First-principles data

Within DFT (PBEsol), Hf₂Zr₃NbN₆ [P3m1, trigonal] is found to have a volume per atom of 11 Å³/atom.

Pb₂GeSe₃ [P-3m1, trigonal] was studied in DFT (PBEsol) (remark: doubtful), where its Hill shear modulus equals 35.03 GPa, its aggregate Young's modulus Y (VRH) equals 87.29 GPa, its elastic stiffness constant C11 equals 100.2 GPa, its elastic stiffness constant C12 equals 25.42 GPa, its elastic stiffness constant C13 equals 43.90 GPa and its elastic stiffness constant C33 equals 88.45 GPa.

Within DFT (PBEsol), rock-salt LuTe [Fm-3m] is found to have a density of states N(E) averaged over approximately EF ± 0.2 eV of 0.526 states/eV per atom and an avg. Fermi velocity vF of 8.519 10⁵ m/s.

Within PET-OMat-S (machine-learned potential), CoPtPdNi [Pmmm] is found to have a volume per atom of 13 Å³/atom.

Within DFT-LDA, a two-dimensional (2D) nanosheet of CdCl₂ (cadmium(II) chloride) (uniaxial strain εyy = +3%, y in-plane and ⊥ shortest lattice vector) is found to have a lowest zone-center optical phonon frequency (negative if imaginary) of 128.4 cm-1.

Within DFT (PBE), ordered Sn₀.₇₅Si₀.₂₅O₂ [Pmmm, orthorhombic] ((010) plane strained biaxially by +2%) is found to have a volume per atom of 12 Å³/atom.

Within HSEsol, InPNi2O6 [R3] is found to have a computed band gap of 3.4 eV.

Within DFT (PBEsol), Hf₂ZrNb₂N₅ [Immm, orthorhombic] is found to have a mass density of 10.55 g/cm3, a mean NN distance of 2.213 Å, a lattice parameter along the a axis of 3.149 Å, a length of lattice vector b of 4.452 Å, a c of 15.81 Å and an average Zr-site bond length (6 nearest neighbors) of 2.241 Å.

AgFeGa4Se8 [C2] (+2.25% shear strain between [010] and [100]) was studied in DFT (PBE), where its computed band gap equals 0.0 eV.

Ti₂TaNb₃N₆ [Cm, monoclinic] ((100) plane strained biaxially by +2.4%) was studied in PET-OMat-S (machine-learned potential), where its strain energy Es equals 18.82 meV per atom and its average in-plane normal stress (+ tensile, − compressive) equals 10.46 GPa.

Ca3La3Sn2 [Pmmm] was studied in PET-MAD-S 1.6 (machine-learned potential), where its volume per atom equals 32 Å³/atom.

C49 zirconium disilicide was studied in DFT (PBE), where its volume per atom equals 17 Å³/atom. Measurements on it find a volume of 16.71 Å³/atom (diffraction).

Within PET-OMat-S+D3(BJ) (machine-learned potential), CrSi₂ (chromium disilicide) [P6₄22, hexagonal] ([0001] axis strained uniaxially by -1.2%) is found to have a lowest zone-center optical phonon frequency (negative if imaginary) of 219.2 cm-1.

Within DFT-LDA, rock salt scandium monosulfide [Fm-3m, cubic] (under biaxial strain of +2% in the (001) plane, other dimensions fixed) is found to have a density of states N(E) averaged over approximately EF ± 0.2 eV of 0.578 states/eV per atom and an avg. Fermi velocity vF of 6.715 10⁵ m/s.

3R-MoSSe [R3m] (+1% uniaxial strain along [11-20]) was studied in vdW-DF2 (remark: without LO-TO splitting), where its ω_max(Γ) equals 389 cm-1. As measured, MoSSe (Janus 2H-type monolayer, P3m1) has a highest zone-centre phonon of 441 cm⁻¹ (monolayer, 298 K, Raman).

Within rSCAN, ZrGe2 [Cmcm] (+3.6% uniaxial strain along [100]) is found to have a density of states N(E) averaged over approximately EF ± 0.2 eV of 0.255 states/eV per atom.